- rhombohedral Cs₂ClBr (R3̄m, no. 166): GGA-PBE (remark: without LO-TO splitting) highest zone-center phonon 109 cm-1
- rhombohedral AlBiO₃ (R3̄, no. 148), (0001) biaxial strain, ε = -1.2%: MACE-MPA-0+D3(BJ) (machine-learned potential) (remark: without LO-TO splitting) highest zone-center phonon 670 cm-1
- GeSb7 (R3m): MACE-MPA-0 (machine-learned potential) (remark: without LO-TO splitting) highest zone-center phonon 165 cm-1
- orthorhombic Sc₂GaN₃ (Immm, no. 71): GGA-PBE (remark: without LO-TO splitting) highest zone-center phonon 578 cm-1
- tetragonal SrPbF₄ (P4/mmm, no. 123), lattice fixed to that of SrCaF₄: GGA-PBEsol (remark: without LO-TO splitting) highest zone-center phonon 394 cm-1
- AuCu3-type ThSn3 (Pm-3m), -2% biaxial strain in the (001) plane: GGA-PBEsol (remark: without LO-TO splitting) highest zone-center phonon 148 cm-1
- hexagonal TaVN₂ (P6̄m2, no. 187), (0001) biaxial strain, ε = +2%: GGA-PBEsol (remark: without LO-TO splitting) highest zone-center phonon 630 cm-1
- L12 LaSn3 (Pm-3m), +0.75% uniaxial strain along [001]: GGA-PBEsol (remark: without LO-TO splitting) highest zone-center phonon 147 cm-1
- zinc-blende GaSb (F-43m), +2% biaxial strain in the (001) plane: GGA-PBEsol (remark: without LO-TO splitting) highest zone-center phonon 215 cm-1 [experiment: unstrained GaSb (zinc blende, F-43m): highest zone-centre phonon = 225.6 cm⁻¹ (Raman scattering)]
- GeSnSSe (Pmm2): PET-OMAD-S (machine-learned potential) (remark: without LO-TO splitting) highest zone-center phonon 222 cm-1
- monoclinic Li₃In₂CoO₆ (C2/m, no. 12): PET-OMAD-S (machine-learned potential) (remark: without LO-TO splitting) highest zone-center phonon 529 cm-1
- CdI2-type platinum diselenide, (0001) biaxial strain, ε = -4.5%: rev-vdW-DF2 (remark: doubtful: it relaxed to a cell whose proportions differ from the given one's by over 8%; without LO-TO splitting) highest zone-center phonon 230 cm-1
- rutile titanium dioxide (P4₂/mnm, no. 136): GGA-PBE (remark: without LO-TO splitting) highest zone-center phonon 771 cm-1 [experiment: highest zone-centre phonon = 826 cm⁻¹ (rutile, Raman-active B2g mode)]
- rhombohedral Al₂PAs (R3m, no. 160), (0001) biaxial strain, ε = -2.4%: GGA-PBEsol (remark: without LO-TO splitting) highest zone-center phonon 434 cm-1
- tetragonal CaCuSe₂ (P4/mmm, no. 123): SevenNet-0 (machine-learned potential) (remark: without LO-TO splitting) highest zone-center phonon 172 cm-1
- LiSrGaP2 (I-4m2), +2% uniaxial strain along [110]: GGA-PBEsol (remark: without LO-TO splitting) highest zone-center phonon 448 cm-1